- La2Pt [Pnma]: DFT-r2SCAN formation enthalpy -0.9 eV per atom
- Mg4SnSiO8 [P3m1]: DFT-HSE06 theoretical band-gap energy 4.8 eV
- monoclinic C8H4N2 [P21/c, #14]: HSE06+D3 theoretical band-gap energy 4.3 eV
- hexagonal CeZnCd [P63/mmc, #194]: DFT-PBEsol DOS within ~0.2 eV of EF 2.329 states/eV per atom, spin polarization P close to the Fermi level 59.94 %, highest spin magnetic moment among all atomic sites 0.714 Bohr magnetons
- monoclinic InAl2GaSb3As [Pm, #6]: DFT-r2SCAN average distance from the Sb site to its 4 nearest neighbors 2.707 Å
- gamma-Li3PO4, +1% biaxial strain parallel to (010): r²SCAN+D3(BJ)-ATM average volume per atom 10 Å³ per atom [experiment: unstrained Li3PO4 (Pnma): volume = 9.93 Å³/atom (diffraction)]
- monoclinic Au2InSn [Pm, #6], Pm ordered phase, 100% dissimilar pairs: DFT-r2SCAN DOS within ~0.4 eV of EF 0.375 states/eV per atom
- rhombohedral Ac2SH4 [R-3m, #166]: DFT-HSE06 compression modulus 68 GPa
- tetragonal W5Ta [P4/mmm, #123], -1% biaxial strain parallel to (001): DFT-r2SCAN average volume per atom 16 Å³ per atom
- tetragonal MnN [I4/mmm, #139], +2% biaxial strain parallel to (001): DFT-PBEsol unit-cell edge length a 2.962 Å, c-axis lattice parameter 4.007 Å, calculated density 6.514 g/cm³, average nearest-neighbour interatomic distance 2.003 Å, shortest N nearest-neighbour distance 2.003 Å, maximum first-shell bond length around nitrogen 2.094 Å [experiment: unstrained MnN (I4/mmm): a = 2.994, c = 4.175 Å (synchrotron powder X-ray diffraction)]
- orthorhombic Ge2Si11C [Imm2, #44], +2.4% biaxial strain parallel to (100): DFT-PBEsol theoretical band-gap energy 0.0 eV
- hexagonal HfVSi [P-62m, #189]: optPBE-vdW DOS within ~0.2 eV of EF 1.057 states/eV per atom, spin polarization P close to the Fermi level 46.76 %, highest spin magnetic moment among all atomic sites 0.453 Bohr magnetons
- monoclinic Pb4Sn2S3Se3 [Cm, #8], -1.5% biaxial strain parallel to (100): DFT-HSE06 unit-cell edge length a 22.45 Å, unit-cell parameter b 4.188 Å, c-axis lattice parameter 7.368 Å, calculated density 7.074 g/cm³, average nearest-neighbour interatomic distance 2.848 Å, shortest Se nearest-neighbour distance 2.784 Å
- orthorhombic CaYAu2Ga4 [Amm2, #38]: PET-MAD-S 1.6 (machine-learned potential) minimum optical phonon frequency ω_min at the Γ point (imaginary modes negative) 68.13 cm^-1
- rock-salt CaO, -1.2% biaxial strain parallel to (110): MACE-MPA-0 (machine-learned potential) strain energy 3.015 meV atom⁻¹, mean in-plane stress σ∥ (positive = tensile) -2.896 GPa
- monoclinic Ag2InGaGeO6 [C2, #5]: DFT (LDA) (remark: doubtful: it includes the strain energy of another functional's geometry) formation enthalpy -1.5 eV per atom